Ru3CoCa2B4 (space group C2)
functional: DFT (r2SCAN)
shear modulus: 47 GPa
Young's modulus: 129 GPa

InPtSc (space group P-62m)
functional: r2SCAN+rVV10
shear modulus: 41 GPa
Young's modulus: 111 GPa

Au2Ag2Pd (space group C2/m)
functional: DFT (r2SCAN)
shear modulus: 35 GPa
Young's modulus: 96 GPa

Al2GaTe3 (space group C2/m)
functional: r2SCAN+rVV10
shear modulus: 14 GPa
Young's modulus: 34 GPa

ZnRh5Sc2B2 (space group P4/mbm)
functional: DFT (r2SCAN)
shear modulus: 90 GPa
Young's modulus: 235 GPa

ScNiSr2PO3 (space group P4/nmm)
functional: DFT (r2SCAN)
shear modulus: 56 GPa
Young's modulus: 141 GPa

Zr27HfTe26 (space group Amm2)
functional: DFT (r2SCAN)
shear modulus: 55 GPa
Young's modulus: 139 GPa

PbRbAsO4 (space group Pnma)
functional: DFT (r2SCAN)
shear modulus: 16 GPa
Young's modulus: 41 GPa

LaNi4Al (space group Cmmm)
functional: DFT (r2SCAN)
shear modulus: 58 GPa
Young's modulus: 152 GPa
experiment: LaNi4Al (alloy, P6/mmm): shear modulus 54.1 GPa (ultrasound)

BaAu2Bi2 (space group P21/m)
functional: r2SCAN+rVV10
shear modulus: 19 GPa
Young's modulus: 52 GPa

TiTe4 (space group P4/mcc)
functional: r2SCAN+rVV10
shear modulus: 23 GPa
Young's modulus: 57 GPa

AgZnInSe3 (space group C2221)
functional: DFT (r2SCAN)
shear modulus: 18 GPa
Young's modulus: 48 GPa

Fe15CrP64 (space group C2)
functional: DFT (r2SCAN)
shear modulus: 127 GPa
Young's modulus: 294 GPa

PbInO2 (space group R-3m)
functional: DFT (LDA)
shear modulus: 38 GPa
Young's modulus: 102 GPa

InAl8 (space group I4/mmm)
functional: DFT (r2SCAN)
shear modulus: 28 GPa
Young's modulus: 76 GPa

AlSbTe (space group Pnma)
functional: r2SCAN+rVV10
shear modulus: 19 GPa
Young's modulus: 46 GPa

Ag32Y31Pr (space group Im-3m)
functional: DFT (r2SCAN)
shear modulus: 31 GPa
Young's modulus: 82 GPa

Cu3Rh (space group I4/mmm)
functional: DFT (r2SCAN)
shear modulus: 55 GPa
Young's modulus: 149 GPa

ZnNd2BaO5 (space group I4/mcm)
functional: DFT (r2SCAN)
shear modulus: 69 GPa
Young's modulus: 175 GPa

Sc5Ge3 (space group P63/mcm)
functional: r2SCAN+rVV10
shear modulus: 75 GPa
Young's modulus: 177 GPa

Ni2CsAs2 (space group C2/m)
functional: r2SCAN+rVV10
shear modulus: 26 GPa
Young's modulus: 65 GPa

CdGeO3 ilmenite (space group R-3)
functional: r2SCAN+rVV10
shear modulus: 62 GPa
Young's modulus: 167 GPa

SnTiO4 (space group Cmmm)
functional: r2SCAN+U
shear modulus: 109 GPa
Young's modulus: 281 GPa

V4Bi6CaO20 (space group P-1)
functional: r2SCAN+U
shear modulus: 31 GPa
Young's modulus: 78 GPa